Compound; Symmetry; Case; Theory; Remark; Result; observed
hexagonal TiCuSn; P6_3mc; -; r²SCAN; -; cell volume per atom 17 A^3/atom; -
tetragonal IrPtSnP; I4mm; -; r²SCAN; -; cell volume per atom 21 A^3/atom; -
orthorhombic Ca2Pd2Ag; Immm; -; r²SCAN; -; "density ρ 6.11 g/cc; signed distance to the hull of all other phases (positive above) -47 meV atom⁻¹; E_coh 3.66 eV/atom; Fermi-level density of states 0.30 per eV per atom"; -
tetragonal Re2Si; I4/mmm; (0 0 1) surface plane; PET-MAD, on a structure that it relaxed and DFT didn't; -; "hydrogen adatom adsorption energy Ead predicted by an ML potential on its own relaxed structure -0.35 eV; nitrogen adatom adsorption energy Ead predicted by an ML potential on its own relaxed structure -0.11 eV; MLIP adsorption energy difference (H minus N) at MLIP-optimized geometries -0.24 eV"; -
Au on Pd(100), at 340 K and 0.2 ML/s; -; -; PBE; -; "terrace migration barrier 0.594 eV; Ea for step descent 0.502 eV"; -
NV⁻ in diamond at (+2, +2, +2)% strain; -; -; our DFT code (r²SCAN); -; "zero-phonon line 1.867 eV; HR factor S 2.34; Stark dipole Δμz 2.14 D"; -
Si with 47% Ge, doped with 10^19.5 cm⁻³ Ga, grown at 900 °C; -; -; VASP (PBEsol with hybrid band edges); -; "log₁₀ of the free-hole density nh in cm⁻³ 19.50; acceptor ionization energy EA 0.0267 eV; thermodynamic supersaturation -0.342 eV"; -
Si: silicon with 3 P added and 4 Si removed, in charge state +1, structure 59b6ed; -; -; our DFT code (PBEsol); -; energy change from the start -0.31 eV; -
tetragonal CsCo2Sb2; I4/mmm; (0 0 1) surface plane, alternative termination, non-spin-polarized; r²SCAN+rVV10; -; surface energy γ 0.7 J/m^2; -
orthorhombic YbAu2; Imma; -; r²SCAN+rVV10; -; magnetization M 0.0 μB per atom; -
hexagonal Li2Er8H8S9; P6_3/mmc; -; r²SCAN; 4f moments left out; magnetization M 0.0 μB per atom; -
SrZrGe2O7; C2; -; r²SCAN; -; cell volume per atom 14 A^3/atom; -
monoclinic HgMoO4 (mercury(II) molybdate); C2/c; (1 1 1) surface plane; r²SCAN+rVV10; -; "semi-local DFT ionization potential (IP) 7.57 eV; semilocal EA 5.06 eV"; -
KBiCo2O6; P-31m; no spin; r²SCAN; -; enthalpy of formation -1.3 eV/atom; -
Al12Ga24N36 doped with arsenic; -; -; HSE06 momentum matrix elements and transition energies; -; electron capture coefficient (radiative) 5.09 10⁻¹³ cm³/s; -
tetragonal Y2H3Se; P4/nmm; (0 0 1) surface plane; r²SCAN+rVV10; -; surface energy γ 0.4 J/m^2; -
SnS with 10^18.8 potassium dopant atoms per cubic centimetre, synthesized at 300 °C with the anion share set to 0.7; -; -; HSE (33% exact exchange) defect energies in mass action; -; "log₁₀ of the free-hole density nh in cm⁻³ 18.80; compensating charge density (log10 of the value in cm⁻³) 14.3; log₁₀(solubility/cm⁻³) 17.74; thermodynamic supersaturation 0.221 eV"; -
tetragonal BaIr2B2; I4/mmm; -; r²SCAN+rVV10; -; "density ρ 10.30 g/cc; signed distance to the hull of all other phases (positive above) 15 meV atom⁻¹; E_coh 6.58 eV/atom; Fermi-level density of states 0.23 per eV per atom"; -
Cu2O with 10^18.5 nitrogen dopant atoms per cubic centimetre, synthesized at 600 °C with the anion share set to 1; -; -; our DFT code (r²SCAN); -; compensating charge density (log10 of the value in cm⁻³) 13.69; -
monoclinic Ac2(AsO3)(AsO4); Pm; -; G₀W₀@r²SCAN; -; "minimum direct G0W0 band gap (r2SCAN starting point) 5.75 eV; energy of the minimum direct gap above Eg in r²SCAN-based G₀W₀ 0.20 eV"; -
NpGe3; P4/mmm; -; r²SCAN; -; calculated VBM–CBM gap 0.0 eV; -
tetragonal BaSO4 (barium sulfate); I-42m; -; r²SCAN; -; cell volume per atom 17 A^3/atom; BaSO4 (Pnma): volume 14.45 Å³/atom (diffraction)
triclinic Pb2(HF2)(PF6)F2; P-1; -; r²SCAN+rVV10; -; enthalpy of formation -2.6 eV/atom; -
HfO2: the (−111) surface of monoclinic HfO2 with 1 N and 3 H added, and 2 O removed, structure db7214; -; -; our DFT code (PBEsol); -; energy change from the start -0.72 eV; -